| formula | symmetry | system | theory | theoretical band gap [eV] | lab value |
|---|---|---|---|---|---|
| Ba2ZrSnO6 (barium zirconium tin oxide) | I4/m | - | DFT-LDA | 4.1 | BaZr0.5Sn0.5O3 (alloy, Pm-3m): band gap = 4.2 eV (UV-vis diffuse reflectance at room temperature) |
| Cd3 S2 Te4 Zn3 | Cm | biaxially strained by +1.5% in the (001) plane | LC-ωPBE | 5.9 | - |
| Be2Si2PSb3 | C2 | - | PBEsol0+SOC | 1.5 | - |
| C2 F4 Lu3 Y1 | Cm | - | r2SCAN meta-GGA | 1.3 | - |